compound	space group	method	remark	result	observed
Ti10CuSn6	P-31m, trigonal	r2SCAN meta-GGA	-	3d orbital population per Ti atom (occupied states) 3.0; occupied Ti 3d band centre relative to EF -1.40 eV; 3d orbital population per Cu atom (occupied states) 9.6; occupied Cu 3d band centre relative to EF -3.44 eV; 5s orbital population per Sn atom (occupied states) 1.4; occupied Sn 5s band centre relative to EF -7.99 eV	-
C7H8N4S	P21	r2SCAN+rVV10	-	nearest-neighbour bond length d(H–N) 1.03 angstrom; nearest-neighbour bond length d(C–H) 1.08 angstrom; nearest-neighbour bond length d(C–N) 1.31 angstrom; minimum C–C interatomic distance 1.41 angstrom; nearest-neighbour bond length d(C–S) 1.68 angstrom	-
Ca2CrPt4Ge3	P-4m2, tetragonal	r2SCAN meta-GGA	-	worst-axis resistivity scaling figure of merit ρ0 × λ 136 ×10⁻¹⁶ Ω m²	-
Tl2PdSe2	Pbam, orthorhombic	r2SCAN+rVV10	-	6s-projected local density of states at the Fermi level per eV per thallium atom 0.013; 6p-projected local density of states at the Fermi level per eV per thallium atom 0.040; 4d-projected local density of states at the Fermi level per eV per palladium atom 0.097; 4p-projected local density of states at the Fermi level per eV per selenium atom 0.080	-
ScMnNiP2	I-4m2, tetragonal	r2SCAN meta-GGA	With all its spins parallel, the crystal lies 7.8 meV per spin above this order in r2SCAN, which is far less than in the model. So its spins don't follow the model, and none of these values can be relied on	site-averaged Mn spin moment (incl. induced contributions) 3.04 μ_B	-
K2PbZrTe4	P2/m, monoclinic	r2SCAN+rVV10	-	mean net atomic charge of K from Bader analysis 0.79 e; mean net atomic charge of Pb from Bader analysis 0.77 e; mean net atomic charge of Zr from Bader analysis 1.85 e; mean net atomic charge of Te from Bader analysis -1.05 e	-
NdPt2	Fd-3m	r2SCAN meta-GGA	-	V/N 19.4 Å^3/atom	volume 18.98 Å³/atom (diffraction)
CaY2RhO6	P21/c	r2SCAN meta-GGA	-	slope of Eg versus pressure -17.8 meV/GPa; calculated band-gap deformation potential dE_g/d ln V 2.65 eV; calculated hydrostatic deformation potential of the lowest direct gap (dE/d ln V) 1.50 eV; slope of ln(magnetic moment) vs. ln(volume) 0.12; K 148 GPa	-